Calculated properties

Compound  Space group  Case  measured  Functional  Result
rhombohedral K6OBr3  R-3c  -  -  HSE06  computed least direct gap 1.00 eV
rhombohedral BaFeF6  R-3m  -  -  HSE06  computed least direct gap 1.22 eV
monoclinic Tl2Fe2Cl7  Cm  -  -  HSE06  computed least direct gap 2.40 eV; computed band gap with spin-orbit coupling 2.37 eV
tetragonal IrGa3  P42/mnm  -  -  GW (G0W0 from HSE06)  computed least direct gap 0.31 eV
chalcopyrite AgInSe2  -  on the r2SCAN+rVV10 structure  band gap = 1.24 eV (single crystal, 80 K, optical absorption edge)  G0W0 from r²SCAN, plus r²SCAN's shift by spin-orbit coupling  computed least direct gap 1.05 eV
orthorhombic La3GaO6  Cmc21  -  -  GW (G0W0 from r²SCAN)  computed least direct gap 6.05 eV; computed band gap with spin-orbit coupling 5.89 eV; computed least direct gap with spin-orbit coupling 6.03 eV
Ca3Cu2Zn2As4  P-3m1  -  -  GW (G0W0 from HSE06)  computed least direct gap 0.94 eV; computed band gap with spin-orbit coupling 0.90 eV; computed least direct gap with spin-orbit coupling 0.90 eV
triclinic SrMn2AsN2  P-1  -  -  HSE06  computed least direct gap 0.78 eV
monoclinic CaCuPtO4  C2/c  -  -  r²SCAN  computed least direct gap 1.21 eV; computed band gap with spin-orbit coupling 0.98 eV
monoclinic NaAuPaTe3  P21/m  -  -  HSE06  computed least direct gap 0.81 eV
Rb2NaNiF6  I4/mmm  -  -  r²SCAN+U  computed least direct gap 1.20 eV
LaVO4  P21/c  on the r2SCAN structure  -  G0W0 from HSE06  computed least direct gap 5.96 eV
Cu2ZnSnS4  I-4  on the r2SCAN structure  -  G0W0 from PBE  computed least direct gap 1.00 eV
rhombohedral K2MgOs3O12  R-3m  -  -  HSE06  computed least direct gap 0.60 eV
hexagonal La2O2S  -  on the r2SCAN structure  -  G0W0 from r²SCAN, plus r²SCAN's shift by spin-orbit coupling  computed least direct gap 4.88 eV
rhombohedral ZnO  R3m  -  ZnO (P63mc): band gap = 3.37 eV (300 K); ZnO (wurtzite, P63mc): band gap = 3.37 eV  GW (G0W0 from r²SCAN)  computed least direct gap 3.07 eV; computed band gap with spin-orbit coupling 3.05 eV; computed least direct gap with spin-orbit coupling 3.05 eV